formula, space group, system, method, remark, result, observed
Zn2ScAl3O8, #166, -, r²SCAN+D3(BJ)-ATM, -, enthalpy of formation -2.96 eV/atom, -
CdZn2SeTe2, P2, "+2.4% uniaxial strain along [010], other dimensions held", DD-PBE0, -, computed smallest valence-to-conduction band gap at the same k-point 0.776 eV, -
Pb3O4, #55, -, AM05, -, atomic volume 16.9 Å3/atom, "Pb3O4 (P42/mbc): volume = 18.20 Å³/atom (293 K, diffraction)"
InAl2NAs2, I-4m2, +2% biaxial strain in the (001) plane, PBEsol, -, atomic volume 19.2 Å3/atom, -
InGa2P3, #25, at the lattice parameters of InGa2As3, r2SCAN, -, avg. NN distance rNN 2.483 angstrom; average of the 4 shortest interatomic distances from the P site 2.519 angstrom, -
ScAlN2, P4/mmm, -, PBEsol on HSE06 bands + SOC, doubtful: the result may have an error that comes from the set-up or the analysis, directionally averaged electron mobility at 300 K 439.2 cm²/Vs; mobility of electrons within the basal plane at T = 300 K 627.5 cm²/Vs; μe along c at 300 K 62.65 cm²/Vs; directionally averaged electron mobility in the plane of the applied strain at T = 300 K 627.5 cm²/Vs; electron mobility μe normal to the strain plane at 300 K 62.65 cm²/Vs, -
V4PdSi5, #123, -, PBEsol, without LO-TO splitting, highest optical phonon frequency at Γ 359 cm-1, -
AuGaSnS4, #82, -, mBEEF, -, electron effective mass 0.21 m₀, -